A (110) film of AlSb (about 9 Å thick, with N for the outermost Sb) was studied in r²SCAN (remark: doubtful), where its work function equals 4.8 eV. Within GGA-PBEsol, the (100) facet of FeAs<sub>2</sub> (iron diarsenide) [Pnnm, No. 58] (7.9 Å thick layer) (remark: doubtful) is found to have a work function of 4.8 eV. Cs2NaScI6 [Fm-3m] was studied in GGA-PBEsol, where its calculated smallest direct gap equals 2.224 eV. In the lab, Cs2NaScI6 (Fm-3m) shows an optical gap of 3.1 eV (powder, diffuse reflectance). Within GGA-PBEsol, C<sub>2</sub>NbTi [R-3m, No. 166] is found to have a volume of 10 Å³ per atom.